Formula	Symmetry	Case	Theory	Result	lab value
K₄OCl₂	I4/mmm	-	r2SCAN	volume 29 Å^3/atom	-
Y₂Se₃	R3̄m	-	PBE	net spin moment 0.0 μB per atom	-
Ag₃Ni₂F₇	Cm	start: HSE06	spin-polarised G0W0 from HSE06 (with PBE+U's spin-orbit coupling added)	HSE06+G0W0 band gap with spin-orbit coupling 4.56 eV; CBM spin splitting (G0W0+SOC, HSE06 starting point) 0.00 eV; separation between the CBM and the lowest empty d state in spin-orbit-corrected one-shot GW starting from HSE06 2.51 eV	-
PbI₂	Cmce	-	PBE	volume 51 Å^3/atom	PbI2 (R-3m): volume = 41.84 Å³/atom (diffraction)
scheelite LaNbO₄	-	-	HSE06	calculated energy band gap 5.8 eV	LaNbO4 (monoclinic fergusonite, C2/c): band gap = 4.35 eV (powder, UV-vis diffuse reflectance)
LiAlF4	P2/c	-	r2SCAN	volume 10 Å^3/atom	-
YAuGe	P6̄m2	-	r2SCAN	incompressibility 101 GPa	-
beta-Li3N	P63/mmc	-	r2SCAN	ε_∞ (r2SCAN) 4.86	-
Rb₂Se₃	Cmc2₁	-	r²SCAN+rVV10	exothermicity of the O₂ uptake reaction 3.37 eV per molecule; first-step O₂ uptake by mass 5.9 %	-
EuB₂O₄	C2/c	U: 5, valence: 2	r²SCAN+U, with Eu²⁺ and U = 5 eV	energy position of the topmost occupied 4f state from r²SCAN+U 3.0 eV; position of the lowest unoccupied 4f level (r2SCAN+U) 13.6 eV	-
Na₄SrSI₄	Pmmn	-	r2SCAN	volume 32 Å^3/atom	-
K₈Ni₂Mo₃O₁₆	P1̄	-	r²SCAN+U	volume 18 Å^3/atom	-
CaMn4Si5O15	P-1	-	r²SCAN+U	shear modulus μ 49.9 GPa; Young's modulus 130 GPa	-
P₂Br₄	P1̄	-	r²SCAN+D4	net spin moment 0.0 μB per atom	-
Mg₄TiSi₃O₁₂	P1	-	DD-r²SCANH	calculated energy band gap 7.9 eV	-
K₃NiS₃	C2/m	-	r2SCAN	D_calc 2.33 g/cm^3; formation energy ΔE_cp relative to the most competing phases 31 meV/atom; atomization energy per atom 3.32 eV per atom	-
KBi2CdO6	P-1	-	r²SCAN+rVV10	shear modulus μ 20 GPa; Young's modulus 52 GPa	-
MoOF2	Imma	-	r²SCAN+U	net spin moment 0.5 μB per atom	-
YAuPb	Pnma	without spin polarization	r2SCAN	volume 24 Å^3/atom	YAuPb (F-43m): volume = 25.39 Å³/atom (diffraction)
Ti₂MoTe₂	I4/mmm	-	r²SCAN+rVV10	ΔE_f -0.6 eV per atom	-
LiMoO₂	P1̄	-	HSE06	calculated energy band gap 1.8 eV	-
CoNi	R3̄m	-	r2SCAN	maximum local moment m_max 1.96 μ_B; μ_0M_s 1.39 T; abs(P(E_F)) 73 %; energy change from FM to the most stable non-FM ordering 95 meV per magnetic atom	CoNi (Fm-3m): ordered moment = 1.8 μB (for Co, neutron diffraction), saturation moment per atom = 1.2 μB (extrapolated to 0 K and infinite field, magnetic induction)
AgNiF6	P-1	-	r²SCAN+U	volume 12 Å^3/atom	-
MnCoAs	P6₃/mmc	-	r2SCAN	maximum local moment m_max 3.76 μ_B; μ_0M_s 1.41 T; abs(P(E_F)) 8 %; energy change from FM to the most stable non-FM ordering 40 meV per magnetic atom	-
NaMnCrO4	P21/m	-	r²SCAN+rVV10	maximum local moment m_max 2.54 μ_B; μ_0M_s 0.00 T; energy change from FM to the most stable non-FM ordering -26 meV per magnetic atom	-
N₂S₃O₂	C2/c	-	r²SCAN+D4	volume 17 Å^3/atom	-
LiSiBO₄	C222₁	-	r2SCAN	D_calc 2.78 g/cm^3; formation energy ΔE_cp relative to the most competing phases 51 meV/atom; atomization energy per atom 6.12 eV per atom	-
BaY₂Se₄	P2/m	-	HSEsol	ΔE_f -2.2 eV per atom	-
Ge₄P₃H₇	P1	-	r2SCAN	net spin moment 0.0 μB per atom	-
TiMoBr₂Cl₄	C2/m	-	r²SCAN+U+rVV10	volume 26 Å^3/atom	-
NaSrFe₂O₆	P4/mmm	-	r2SCAN	volume 11 Å^3/atom	-
Mn4CuSn2Sb2	P-6m2	-	r2SCAN	maximum local moment m_max 3.92 μ_B; μ_0M_s 0.00 T; abs(P(E_F)) 0.0 %; energy change from FM to the most stable non-FM ordering -18 meV per magnetic atom	-